Crystal	Space group	Case	experimental value	Method	Remark	Result
ErPO4	I4_1/amd	-	highest zone-centre phonon 1058 cm⁻¹ (295 K, micro-Raman)	MS2	without LO-TO splitting	highest phonon wavenumber at q = 0 (without LO–TO splitting) 1058 cm^-1
CeRu4Sb12	Im-3	-	-	r2SCAN0	-	net magnetic moment μ 0.03 μB/atom
alpha-PtTi	-	-	a = 4.592, b = 2.761, c = 4.838 Å (powder, on the paper's own axes)	optB86b-vdW	-	unit cell dimension a 4.603 Å; unit-cell parameter b 2.756 Å; c 4.845 Å
CaO2H2	P-3m1	-	bulk modulus 33 GPa	optB86b-vdW, Reuss's bound, as under hydrostatic pressure	-	incompressibility 35 GPa
palladium selenide (PdSe)	P4_2/mbc	-	a = 11.565, c = 6.998 Å	DFT (PBEsol)	-	unit cell dimension a 11.570 Å; c 7.000 Å
cerium copper silicide (CeCu2Si2)	I4/mmm	-	-	HSEsol	-	net magnetic moment μ 0.20 μB/atom
Cr2S3O12	R-3	-	-	r2SCAN meta-GGA	-	binding energy per atom relative to free atoms 4.63 eV atom⁻¹
wurtzite BeO	P6_3mc	-	a = 2.7, c = 4.39 Å (hexagonal)	revTPSS	-	unit cell dimension a 2.705 Å; c 4.395 Å
hauerite (MnS2)	Pa-3	-	-	revPBE	-	elastic modulus C33 93.0 GPa; elastic modulus C44 33.0 GPa; elastic modulus C66 33.0 GPa
Cs3As	P63cm	on the r2SCAN+rVV10 structure	-	DD-r2SCANH with spin-orbit coupling	-	computed minimum vertical gap between the valence and conduction bands 1.01 eV
Al2MnO4 spinel	-	-	-	vdW-DF-cx	in its own antiferromagnetic order	net magnetic moment μ 0.00 μB/atom
Au-Hf-Al compound Au2HfAl	Fm-3m	-	a = 6.55 Å (Cu2AlMn type, from two-phase alloy of this nominal composition, X-ray powder diffraction)	OFR2	-	unit cell dimension a 6.538 Å